DFT results

With SevenNet-0 (machine-learned potential), we obtain for Nb3ZrN4 (space group P-6m2) an elastic stiffness c44 of 128.2 GPa, a Poisson's ratio (Hill) of 0.357, a longitudinal wave velocity of the polycrystalline aggregate of 7.417 km/s, a transverse sound velocity v_t of the polycrystalline aggregate of 3.494 km/s and a Debye temperature Θ_D from the average sound velocity of 523.2 K.
Calculations on alpha-Ti (space group P63/mmc) (at 15 GPa) with PET-OMAD-S (machine-learned potential) yield an elastic stiffness c44 of 33.97 GPa, a Poisson's ratio (Hill) of 0.419, a longitudinal wave velocity of the polycrystalline aggregate of 5.986 km/s, a transverse sound velocity v_t of the polycrystalline aggregate of 2.231 km/s and a Debye temperature Θ_D from the average sound velocity of 306.3 K. In the lab, Ti (P63/mmc) at ambient pressure shows a longitudinal speed of sound of 6000 m/s (293 K) and a transverse speed of sound of 3182 m/s (293 K). In the lab, Ti (hcp, P63/mmc) at ambient pressure shows a C44 of 47 GPa (single crystal) and a Poisson's ratio of 0.34. In the lab, Ti (α, P63/mmc) at ambient pressure shows a Debye temperature of 420 K (calorimetric).
With DFT-LDA, we obtain for L12 YPd3 (space group #221) an elastic stiffness c44 of 85.32 GPa, a Poisson's ratio (Hill) of 0.321, a longitudinal wave velocity of the polycrystalline aggregate of 4.890 km/s, a transverse sound velocity v_t of the polycrystalline aggregate of 2.511 km/s and a Debye temperature Θ_D from the average sound velocity of 331.0 K. In the lab, it shows a Debye temperature of 312 K (polycrystal, calorimetric, low-temperature specific heat).
With PET-OMAD-S (machine-learned potential), we obtain for NiAs-type ScTe an elastic stiffness c44 of 62.35 GPa, a Poisson's ratio (Hill) of 0.320, a longitudinal wave velocity of the polycrystalline aggregate of 4.101 km/s, a transverse sound velocity v_t of the polycrystalline aggregate of 2.112 km/s and a Debye temperature Θ_D from the average sound velocity of 242.3 K.
Calculations on rock-salt LaSe (space group #225) with DFT (r2SCAN) yield an elastic stiffness c44 of 18.00 GPa, a free-carrier plasma energy averaged over all directions of 5.471 eV, an orientation-averaged ρλ product of 12.07 10⁻¹⁶ Ω m², a Poisson's ratio (Hill) of 0.297, a longitudinal wave velocity of the polycrystalline aggregate of 4.322 km/s and a transverse sound velocity v_t of the polycrystalline aggregate of 2.320 km/s.
With DFT (PBE), we obtain for InAl2NAs2 (space group #119) an elastic stiffness c44 of 40.50 GPa, a Poisson's ratio (Hill) of 0.302, a theoretical Vickers hardness (H_v, empirical model) of 5.335 GPa, a longitudinal wave velocity of the polycrystalline aggregate of 5.173 km/s, a transverse sound velocity v_t of the polycrystalline aggregate of 2.753 km/s and a Debye temperature Θ_D from the average sound velocity of 338.8 K.
With SevenNet-l3i5 (machine-learned potential), we obtain for ZrSiC2 (space group #160) (remark: doubtful: the cell is unstable against strain in DFT) an elastic stiffness c44 of 27.26 GPa, a Poisson's ratio (Hill) of 0.348, a longitudinal wave velocity of the polycrystalline aggregate of 7.149 km/s, a transverse sound velocity v_t of the polycrystalline aggregate of 3.450 km/s and a Debye temperature Θ_D from the average sound velocity of 480.1 K.
Calculations on TaVGe (space group #156) with PET-MAD-S 1.6 (machine-learned potential) yield an elastic stiffness c44 of 73.94 GPa, a Poisson's ratio (Hill) of 0.368, a longitudinal wave velocity of the polycrystalline aggregate of 4.696 km/s, a transverse sound velocity v_t of the polycrystalline aggregate of 2.144 km/s and a Debye temperature Θ_D from the average sound velocity of 284.7 K.
With PET-OMAD-S (machine-learned potential), we obtain for InAl2P2N (space group P3m1) an elastic stiffness c44 of 34.36 GPa, a Poisson's ratio (Hill) of 0.304, a theoretical Vickers hardness (H_v, empirical model) of 6.351 GPa, a longitudinal wave velocity of the polycrystalline aggregate of 6.395 km/s, a transverse sound velocity v_t of the polycrystalline aggregate of 3.395 km/s and a Debye temperature Θ_D from the average sound velocity of 426.6 K.
Calculations on Pt with DFT (PBE) yield an elastic stiffness c44 of 65.22 GPa, a Poisson's ratio (Hill) of 0.396, a longitudinal wave velocity of the polycrystalline aggregate of 3.950 km/s, a transverse sound velocity v_t of the polycrystalline aggregate of 1.637 km/s and a Debye temperature Θ_D from the average sound velocity of 220.6 K. Experimentally, it has a C44 of 76.5 GPa (fcc), a Poisson's ratio of 0.39, a longitudinal speed of sound of 3.96 km/s (polycrystal, 293 K), a transverse speed of sound of 1730 m/s (293 K) and a Debye temperature of 240 K (low-temperature value).
Calculations on CuWAl6 (space group #123) with SevenNet-l3i5 (machine-learned potential) yield an elastic stiffness c44 of 22.17 GPa, a Poisson's ratio (Hill) of 0.397, a longitudinal wave velocity of the polycrystalline aggregate of 5.220 km/s, a transverse sound velocity v_t of the polycrystalline aggregate of 2.160 km/s and a Debye temperature Θ_D from the average sound velocity of 296.8 K.
With PET-MAD-S 1.6 (machine-learned potential), we obtain for SiTiN2 (space group #166) an elastic stiffness c44 of 214.4 GPa, a Poisson's ratio (Hill) of 0.175, a longitudinal wave velocity of the polycrystalline aggregate of 10.38 km/s, a transverse sound velocity v_t of the polycrystalline aggregate of 6.517 km/s and a Debye temperature Θ_D from the average sound velocity of 1044 K.
With MACE-MPA-0 (machine-learned potential), we obtain for TaW2N3 (space group #189) an elastic stiffness c44 of 148.7 GPa, a Poisson's ratio (Hill) of 0.331, a longitudinal wave velocity of the polycrystalline aggregate of 6.569 km/s, a transverse sound velocity v_t of the polycrystalline aggregate of 3.299 km/s and a Debye temperature Θ_D from the average sound velocity of 509.2 K.
Calculations on fcc Ca with DFT (PBEsol) yield an elastic stiffness c44 of 13.92 GPa, a free-carrier plasma energy averaged over all directions of 4.133 eV, an orientation-averaged ρλ product of 11.70 10⁻¹⁶ Ω m², a Poisson's ratio (Hill) of 0.302, a longitudinal wave velocity of the polycrystalline aggregate of 4.198 km/s and a transverse sound velocity v_t of the polycrystalline aggregate of 2.237 km/s. Experimentally, it has a C44 of 16.3 GPa (inelastic neutron scattering), a Poisson's ratio of 0.3 (polycrystal, 298 K), a longitudinal speed of sound of 4180 m/s (fcc (A1), 348 K) and a transverse speed of sound of 2210 m/s (fcc (A1), 348 K).
With PET-OMAD-S (machine-learned potential), we obtain for chalcopyrite AgInS2 an elastic stiffness c44 of 22.24 GPa, a Poisson's ratio (Hill) of 0.384, a longitudinal wave velocity of the polycrystalline aggregate of 4.032 km/s, a transverse sound velocity v_t of the polycrystalline aggregate of 1.752 km/s and a Debye temperature Θ_D from the average sound velocity of 204.6 K. As measured, it has a Debye temperature of 201 K (chalcopyrite).
Calculations on Ti2ZrC3 (space group I4/mmm) with PET-OMAD-S (machine-learned potential) yield an elastic stiffness c44 of 131.2 GPa, a Poisson's ratio (Hill) of 0.228, a longitudinal wave velocity of the polycrystalline aggregate of 8.889 km/s, a transverse sound velocity v_t of the polycrystalline aggregate of 5.275 km/s and a Debye temperature Θ_D from the average sound velocity of 783.1 K.
With PET-OMAD-S (machine-learned potential), we obtain for VNbC (space group #156) an elastic stiffness c44 of 44.95 GPa, a Poisson's ratio (Hill) of 0.349, a longitudinal wave velocity of the polycrystalline aggregate of 6.466 km/s, a transverse sound velocity v_t of the polycrystalline aggregate of 3.116 km/s and a Debye temperature Θ_D from the average sound velocity of 452.8 K.
Calculations on CoMoSi4 (space group P4/mmm) with MACE-MPA-0 (machine-learned potential) yield an elastic stiffness c44 of 69.58 GPa, a Poisson's ratio (Hill) of 0.314, a longitudinal wave velocity of the polycrystalline aggregate of 7.931 km/s, a transverse sound velocity v_t of the polycrystalline aggregate of 4.130 km/s and a Debye temperature Θ_D from the average sound velocity of 592.1 K.
Calculations on Cd2SeTe (space group P-4m2) with PET-OMAD-S (machine-learned potential) yield an elastic stiffness c44 of 18.96 GPa, a Poisson's ratio (Hill) of 0.362, a longitudinal wave velocity of the polycrystalline aggregate of 3.312 km/s, a transverse sound velocity v_t of the polycrystalline aggregate of 1.539 km/s and a Debye temperature Θ_D from the average sound velocity of 164.0 K.
With PET-OMAD-S (machine-learned potential), we obtain for AgCuAl2 (space group #187) an elastic stiffness c44 of 29.88 GPa, a Poisson's ratio (Hill) of 0.359, a longitudinal wave velocity of the polycrystalline aggregate of 4.835 km/s, a transverse sound velocity v_t of the polycrystalline aggregate of 2.269 km/s and a Debye temperature Θ_D from the average sound velocity of 310.1 K.
With DFT-LDA, we obtain for NaLi2P (space group Fm-3m) an elastic stiffness c44 of 38.41 GPa, a Poisson's ratio (Hill) of 0.201, a longitudinal wave velocity of the polycrystalline aggregate of 6.719 km/s, a transverse sound velocity v_t of the polycrystalline aggregate of 4.109 km/s and a Debye temperature Θ_D from the average sound velocity of 555.8 K.
With SevenNet-0 (machine-learned potential), we obtain for CuTaW2 (space group P4mm) an elastic stiffness c44 of 44.68 GPa, a Poisson's ratio (Hill) of 0.436, a longitudinal wave velocity of the polycrystalline aggregate of 4.013 km/s, a transverse sound velocity v_t of the polycrystalline aggregate of 1.353 km/s and a Debye temperature Θ_D from the average sound velocity of 183.9 K.
With PET-OMat-S (machine-learned potential), we obtain for TaSi2C3 (space group #156) an elastic stiffness c44 of 73.07 GPa, a Poisson's ratio (Hill) of 0.269, a longitudinal wave velocity of the polycrystalline aggregate of 7.277 km/s, a transverse sound velocity v_t of the polycrystalline aggregate of 4.092 km/s and a Debye temperature Θ_D from the average sound velocity of 596.3 K.
Calculations on Ir with DFT (r2SCAN) yield an elastic stiffness c44 of 277.0 GPa, a free-carrier plasma energy averaged over all directions of 10.79 eV, an orientation-averaged ρλ product of 3.733 10⁻¹⁶ Ω m², a Poisson's ratio (Hill) of 0.239, a longitudinal wave velocity of the polycrystalline aggregate of 5.572 km/s and a transverse sound velocity v_t of the polycrystalline aggregate of 3.263 km/s. In the lab, it shows a C44 of 256 GPa (single crystal, 300 K), a Poisson's ratio of 0.26 (fcc, 293 K), a longitudinal speed of sound of 5285 m/s (polycrystal, 293 K) and a transverse speed of sound of 3050 m/s (fcc). In the lab, Ir (Fm-3m) shows a product of resistivity and mean free path of 3.8 10⁻¹⁶ Ω m² (film, 295 K, by Fuchs' model, Fuchs-Sondheimer fit of resistivity against thickness).
Calculations on TiTaC (space group P3m1) with PET-OMat-S (machine-learned potential) (remark: doubtful: the cell is unstable against strain in DFT) yield an elastic stiffness c44 of 53.41 GPa, a Poisson's ratio (Hill) of 0.302, a longitudinal wave velocity of the polycrystalline aggregate of 5.461 km/s, a transverse sound velocity v_t of the polycrystalline aggregate of 2.909 km/s and a Debye temperature Θ_D from the average sound velocity of 405.8 K.
Calculations on CaPb2P2 (space group P-3m1) with PET-MAD-S 1.6 (machine-learned potential) yield an elastic stiffness c44 of 6.59 GPa, a Poisson's ratio (Hill) of 0.315, a longitudinal wave velocity of the polycrystalline aggregate of 2.887 km/s, a transverse sound velocity v_t of the polycrystalline aggregate of 1.500 km/s and a Debye temperature Θ_D from the average sound velocity of 164.9 K.
With DFT (PBEsol), we obtain for CaCN2 (space group R-3m) (at 8 GPa) an elastic stiffness c44 of -10.78 GPa.
Calculations on InGa2P2As (space group P3m1) with GFN1-xTB (tight binding) yield an elastic stiffness c44 of 29.67 GPa, a Poisson's ratio (Hill) of 0.294, a theoretical Vickers hardness (H_v, empirical model) of 4.931 GPa, a longitudinal wave velocity of the polycrystalline aggregate of 4.951 km/s, a transverse sound velocity v_t of the polycrystalline aggregate of 2.672 km/s and a Debye temperature Θ_D from the average sound velocity of 309.3 K.
With PET-OMat-S (machine-learned potential), we obtain for RhCuAl2 (space group P4/mmm) an elastic stiffness c44 of 97.99 GPa, a Poisson's ratio (Hill) of 0.336, a longitudinal wave velocity of the polycrystalline aggregate of 5.672 km/s, a transverse sound velocity v_t of the polycrystalline aggregate of 2.820 km/s and a Debye temperature Θ_D from the average sound velocity of 396.3 K.
With PET-MAD-S 1.6 (machine-learned potential), we obtain for VWCN (space group #160) an elastic stiffness c44 of 122.1 GPa, a Poisson's ratio (Hill) of 0.311, a longitudinal wave velocity of the polycrystalline aggregate of 6.214 km/s, a transverse sound velocity v_t of the polycrystalline aggregate of 3.251 km/s and a Debye temperature Θ_D from the average sound velocity of 508.0 K.
Calculations on chalcopyrite MgGeP2 with PET-OMAD-S (machine-learned potential) yield an elastic stiffness c44 of 41.29 GPa, a Poisson's ratio (Hill) of 0.306, a longitudinal wave velocity of the polycrystalline aggregate of 5.970 km/s, a transverse sound velocity v_t of the polycrystalline aggregate of 3.157 km/s and a Debye temperature Θ_D from the average sound velocity of 375.3 K.
With MACE-MPA-0 (machine-learned potential), we obtain for VNbCS (space group #160) an elastic stiffness c44 of 51.78 GPa, a Poisson's ratio (Hill) of 0.287, a longitudinal wave velocity of the polycrystalline aggregate of 6.068 km/s, a transverse sound velocity v_t of the polycrystalline aggregate of 3.315 km/s and a Debye temperature Θ_D from the average sound velocity of 470.0 K.